{"compound": "Co6ZrSi5Ge", "space_group": "P6mm, no. 183", "method": "DFT-LDA", "density [g/cm³]": 7.254, "mean distance to the nearest neighbour [Å]": 2.338, "lattice constant a [Å]": 4.839, "lattice constant c [Å]": 7.426, "mean distance from Ge to its 6 nearest neighbours [Å]": 2.496, "mean distance from Si to its 6 nearest neighbours [Å]": 2.354}
{"compound": "LiInF4", "space_group": "Pbcn", "method": "SevenNet-0+D3(BJ) (machine-learned potential)", "energy of formation [eV/atom]": -2.69}
{"compound": "fcc gold", "system": "neutral Au self-interstitial, 27-atom simulation cell, with respect to the elemental phases", "method": "GGA-PBE", "remark": "doubtful: it includes the strain energy of another functional's geometry", "defect formation energy [eV]": 8.73}
{"compound": "L21 ZnCo2Ge", "method": "MACE-MPA-0 (machine-learned potential)", "energy of formation [eV/atom]": -0.14}
{"compound": "face-centered cubic rhodium metal", "system": "neutral O interstitial, 27-atom simulation cell", "method": "GGA-PBE", "density of states within about 0.4 eV of the Fermi level [states/eV per atom]": 1.409}
{"compound": "Al3CuTi", "space_group": "P3m1, no. 156", "system": "(11-20) face, d_slab = 8.3 Å", "method": "GGA-PBEsol", "mean distance to the nearest neighbour [Å]": 2.544, "distance between the film's outermost nuclei [Å]": 6.361, "shortest distance between two atoms [Å]": 2.457}
{"compound": "AlInGaSb3", "space_group": "P1", "method": "PET-OMAD-S (machine-learned potential)", "longitudinal speed of sound in a polycrystal [km/s]": 3.800, "transverse speed of sound in a polycrystal [km/s]": 2.073, "elastic Debye temperature [K]": 220.1}
{"compound": "cubic cadmium telluride", "system": "(110) face, d_slab = 4.7 Å", "method": "RPBE+D3", "ionization energy [eV]": 5.26, "experiment": "ionisation energy = 5.8 eV ((110) face)"}
{"compound": "Ta2HfSi9C12", "space_group": "P31m, no. 157", "method": "GFN1-xTB (tight binding)", "density of states within about 0.4 eV of the Fermi level [states/eV per atom]": 0.306, "energy of mixing from TaSi3C4 and HfSi3C4 in the P3m1 structure [meV/atom]": -137.8}
{"compound": "Al2Ru", "space_group": "I4/mmm, no. 139", "system": "Cu atom occupying a Ru lattice site, 1/9 substitution", "method": "GGA-PBE", "lattice constant a [Å]": 3.165, "lattice constant c [Å]": 8.420, "mean distance from the doped site to its 14 nearest neighbours [Å]": 2.811, "change in volume per atom [%]": 0.287}
{"compound": "Ga4Se2STe3", "space_group": "Cm", "method": "PBE+D3(BJ)", "density [g/cm³]": 5.919, "mean distance to the nearest neighbour [Å]": 2.593, "lattice constant a [Å]": 15.45, "lattice constant b [Å]": 3.802, "lattice constant c [Å]": 8.192, "β of the conventional cell [°]": 96.56}
{"compound": "ScAlN2", "space_group": "R-3m", "system": "(10-10) surface, 4.4 Å film", "method": "GGA-PBEsol", "electron affinity [eV]": 3.36}